We ran PBEsol on Ag4Cu3In3 (space group #38) (P = 5 GPa) and found that its maximum distance from In to its first-shell neighbors is 2.993 Å and its ΔV/V0 is -5.952 %.
When Ba2TiSnO6 (space group P4/mmm) is calculated with HSE06, the computed Eg^dir is 3.278 eV.
When Tl3I2Br (space group #187) is calculated with PBE, the computed bandgap is 2.0 eV.
When CoNiF4 (space group #14) (uniaxially strained by -2.25% along [010]) is calculated with SevenNet-l3i5 (machine-learned potential), the energy relative to the unstrained structure is 0.948 meV/atom and the longitudinal stress in uniaxial tension (+) or compression (−) is -1.108 GPa.
We ran SevenNet-l3i5 (machine-learned potential) on TaNb5As2P4 (space group Imm2) (+1% biaxial strain in the (001) plane) and found that its mean atomic volume is 17 Å^3/atom.
When a sheet of HfZrSe4 (-3% uniaxial strain along a shortest lattice vector) is calculated with PBEsol, the lateral strain ε_lat (in-plane) is 0.549 %.
When SnGeSSe3 (space group P3m1) (+2% uniaxial strain along [1-100]) is calculated with r2SCAN+D3(BJ), the avg. transverse strain εT is -0.578 %.
We ran PW91 on Cs4SnS4 (space group #215) (uniaxially strained by +1.5% along [110]) and found that its computed bandgap is 2.1 eV.
When WPb2 (space group #180) (+2% biaxial strain parallel to (0001), zero out-of-plane strain) is calculated with EAM (force field), the energy relative to the unstrained structure is 14.77 meV/atom and the mean in-plane stress σ∥ (positive = tensile) is 4.353 GPa.
We ran PET-OMat-S (machine-learned potential) on CuBiOTe (space group #129) (-0.5% equibiaxial strain in (001)) and found that its energy relative to the unstrained structure is 0.406 meV/atom and its mean in-plane stress σ∥ (positive = tensile) is -0.667 GPa.
We ran r2SCAN on Cs6S2ICl (space group #187) and found that its mean atomic volume is 52 Å^3/atom.
Measurements on CrN (Fm-3m) find a Young's modulus of 400 GPa (B1-NaCl). Measurements on CrN (Fm-3m) find a C11 of 540 GPa (film, X-ray diffraction strain analysis of a polycrystalline coating). We ran PBEsol on cubic chromium nitride (remark: not the ground state) and found that its electronic DOS in a window of about ±0.2 eV centered on the Fermi energy is 1.162 states/eV per atom, its average vF is 2.500 10⁵ m/s, its spin polarisation in the vicinity of the Fermi level is 55.75 %, its G_VRH is 97.51 GPa, its Young's modulus (Voigt–Reuss–Hill average) is 251.8 GPa and its stiffness matrix element C11 is 432.3 GPa.
When Ta4VC5 (space group #166) is calculated with WC (remark: doubtful: it includes the strain energy of another functional's geometry), the formation energy is -0.7 eV per atom.
When Zn3SSeTe (space group #156) (+0.75% equibiaxial strain in (0001)) is calculated with GW (G0W0@PBE), the computed Eg^dir is 0.865 eV.
When cadmium tin phosphide (space group #160) (uniaxial strain ∥ [0001]: +1.5%, transverse dimensions constant) is calculated with PBE, the electronic DOS in a window of about ±0.2 eV centered on the Fermi energy is 0.157 states/eV per atom, the average vF is 3.167 10⁵ m/s, the energy relative to the unstrained structure is 1.699 meV/atom and the longitudinal stress in uniaxial tension (+) or compression (−) is 1.300 GPa.
We ran PET-MAD-S 1.6 (machine-learned potential) on HfNb2WN4 (space group Pmm2) (+1.5% biaxial strain in the (001) plane) and found that its energy relative to the unstrained structure is 7.906 meV/atom and its mean in-plane stress σ∥ (positive = tensile) is 7.695 GPa.